Calculated properties

rev-vdW-DF2 gives TiO (space group P-62m, no. 189) (remark: not checked against measurements) a formation energy of -2.8 eV atom⁻¹. In the lab, TiO (phase not stated) shows a formation enthalpy of -519.7 kJ/mol (298 K).

r²SCAN+rVV10//rev-vdW-DF2 gives gamma-Ni31Si12 a formation energy of -0.5 eV atom⁻¹. In experiments on it, the formation enthalpy is -1850 kJ/mol.

optB88-vdW//rev-vdW-DF2 gives cubic Hf3N4 (space group I-43d) (remark: not checked against measurements) a formation energy of -1.8 eV atom⁻¹.

rev-vdW-DF2 gives monoclinic MoO2 (remark: not checked against measurements) a formation energy of -2.1 eV atom⁻¹. Experimentally, it has a formation enthalpy of -588.9 kJ/mol (298 K).

r²SCAN+rVV10//rev-vdW-DF2 gives V8C7 (space group P4332) (remark: not checked against measurements) a formation energy of -0.7 eV atom⁻¹.

RPBE//rev-vdW-DF2 predicts that epsilon-Ni3N (remark: not checked against measurements) has a formation energy of 0.1 eV atom⁻¹.

optB88-vdW//rev-vdW-DF2 predicts that cubic TiF3 (remark: not checked against measurements; open d shells are described poorly without a U) has a formation energy of -3.5 eV atom⁻¹. When TiF3 (R-3c) is measured, the formation enthalpy is -1436.2 kJ/mol (298 K).

r²SCAN+rVV10//rev-vdW-DF2 gives ZrCl4 (space group P2/c, no. 13) (remark: not checked against measurements; has imaginary modes) a formation energy of -2.2 eV atom⁻¹. Experiment gives it a formation enthalpy of -980.5 kJ/mol (single crystal, 298 K).

r²SCAN gives NbN (space group P-6m2, no. 187) a formation energy of -1.3 eV atom⁻¹. When NbN (phase not stated) is measured, the formation enthalpy is -59 kcal/mol (298 K).

optB86b-vdW on r²SCAN geometries predicts that Ti2N (space group P42/mnm, no. 136) has a formation energy of -1.4 eV atom⁻¹. In experiments on it, the formation enthalpy is -397.4 kJ/mol (handbook value quoted as experimental).

optB86b-vdW on r²SCAN geometries predicts that Mo2N (space group I41/amd, no. 141) has a formation energy of -0.4 eV atom⁻¹. Experimentally, it has a formation enthalpy of -81.89 kJ/mol (powder, 298 K, combustion calorimetry).

optB88-vdW//rev-vdW-DF2 gives Mo8P5 (space group Pm, no. 6) (remark: not checked against measurements) a formation energy (from solid Mo and black phosphorus) of -0.5 eV atom⁻¹.

RPBE on r²SCAN geometries predicts that W2N (space group I41/amd) has a formation energy of 0.1 eV atom⁻¹. In the lab, W2N (face-centred cubic, Fm-3m) shows a formation enthalpy of -17.2 kcal/mol.

optB88-vdW//rev-vdW-DF2 in VASP predicts that L12 Al3Sc has a formation energy of -0.5 eV atom⁻¹. Experimentally, Al3Sc (Pm-3m) has a formation enthalpy of -174 kJ/mol (L12 ordered cubic, 300 K).

rev-vdW-DF2 predicts that TaF5 (space group C2/m, no. 12) (remark: not checked against measurements; has imaginary modes) has a formation energy of -3.3 eV atom⁻¹. Measurements on it find a formation enthalpy of -1903.3 kJ/mol (monoclinic, 298 K).

optB88-vdW//rev-vdW-DF2 gives orthorhombic RhSi a formation energy of -0.7 eV atom⁻¹. As measured, RhSi (P213) has a formation enthalpy of -122.17 kJ/mol.

r²SCAN+rVV10//rev-vdW-DF2 gives Pt2Al3 (space group P-3m1) a formation energy of -1.1 eV atom⁻¹. In experiments on it, the formation enthalpy is -475 kJ/mol (quoted from the de Boer and Pretorius compilations).

r²SCAN+rVV10//rev-vdW-DF2 gives skutterudite CoP3 (remark: not checked against measurements) a formation energy (from solid Co and black phosphorus) of -0.5 eV atom⁻¹.

RPBE//rev-vdW-DF2 gives PtBr3 (space group R-3) (remark: not checked against measurements) a formation energy (from solid Pt and Br₂ gas) of -0.2 eV atom⁻¹.

RPBE//rev-vdW-DF2 predicts that D023 ZrAl3 has a formation energy of -0.5 eV atom⁻¹. In the lab, ZrAl3 (I4/mmm) shows a formation enthalpy of -206 kJ/mol (at 298 K, by solution calorimetry).

RPBE//rev-vdW-DF2 gives PdAl2 (space group Fm-3m, no. 225) (remark: counts from a falsely ferromagnetic state of an element) a formation energy of -0.6 eV atom⁻¹.

rev-vdW-DF2 predicts that CdI2-type VI2 (space group P-3m1, no. 164) (remark: not checked against measurements; open d shells are described poorly without a U) has a formation energy (from solid V and I₂ gas) of -0.7 eV atom⁻¹.

RPBE on rescaled r²SCAN geometries gives NiAl (space group Pm-3m, no. 221) a formation energy of -0.6 eV atom⁻¹. Measurements on it find a formation enthalpy of -118 kJ/mol (β′, 298 K).

PBEsol on r²SCAN geometries gives Ti2AlC (space group P63/mmc) a formation energy (against diamond) of -0.8 eV atom⁻¹.